With r2SCAN+D3(BJ), we obtain for GeMgO₃ [No. 11] (ε_[010] = +3%, uniaxial) a calculated minimum direct band gap of 3.720 eV. In experiments on unstrained GeMgO3 (Pbca), the optical gap is 5.68 eV (polycrystal, 295 K, diffuse reflectance).
With r2SCAN, we obtain for Ag₂Ge₄O₉ [No. 29] a formation enthalpy of -1.4 eV atom⁻¹.
Calculations on MAX-phase InNZr₂ with r2SCAN yield a cell length a of 3.293 Å, a unit-cell edge length c of 14.89 Å, a density of 7.391 g/cm^3, an average nearest-neighbour interatomic distance of 2.486 Å, a shortest bond length from N to its first coordination sphere of 2.274 Å and a distance from nitrogen to the furthest atom in its first coordination sphere of 2.274 Å. When it is measured, a = 3.27, c = 14.83 Å (MAX phase) and the density is 7.53 g/cm³ (hexagonal, X-ray density).
Calculations on F₆KRh [No. 148] with PBEsol+SOC yield a net magnetization of 0.2 μB/atom.
Calculations on Fe₃Ir₈ [No. 12] (strained +3.38% in shear between [001] and [010]) with PBEsol yield an average nearest-neighbour interatomic distance of 2.604 Å, a shortest bond length from Fe to its first coordination sphere of 2.585 Å and a distance from iron to the furthest atom in its first coordination sphere of 2.712 Å.
With PET-OMat-S (machine-learned potential), we obtain for Co₂CrGaO₆ [No. 146] a bulk modulus B_0 of 198 GPa.
Calculations on FeGe₃Ir₄Sr₂ [No. 115] with r2SCAN yield a near-Fermi-level density of states (DOS, window half-width ≈ 0.2 eV) of 0.484 states/eV per atom, a spin polarization ratio near the Fermi energy of -28.76 % and a max. atomic spin moment m_s of 3.240 μB.
Calculations on Fe₄IrMnSi₂ [No. 115] with PBEsol+DMFT yield a max. long-lived d moment (PM state) of 2.292 μB and a maximum instantaneous local moment of a d shell of 2.576 μB.
Calculations on stannite Cu₂GeS₄Zn (strained +3% in shear between [001] and [100]) with r2SCAN yield an average nearest-neighbour interatomic distance of 2.271 Å, a shortest bond length from Ge to its first coordination sphere of 2.249 Å and a distance from germanium to the furthest atom in its first coordination sphere of 2.261 Å.
With LDA, we obtain for Cs3SbBr6 [Fm-3m] a calculated minimum direct band gap of 2.727 eV.
Calculations on ordered Sn₀.₂₅Ge₀.₇₅S₀.₂₅Te₀.₂₅Se₀.₅ [No. 38] with PET-MAD-S 1.6 (machine-learned potential) (remark: doubtful: the cell's symmetry or starting geometry may have kept it from a lower structure) yield a formation enthalpy of -0.2 eV atom⁻¹.
Calculations on Co4Ni3Cu [P2/m] (+1% uniaxial strain along [010]) with PBEsol+DMFT yield a max. long-lived d moment (PM state) of 1.035 μB, a maximum instantaneous local moment of a d shell of 1.667 μB and a quasiparticle mass enhancement of 2.416.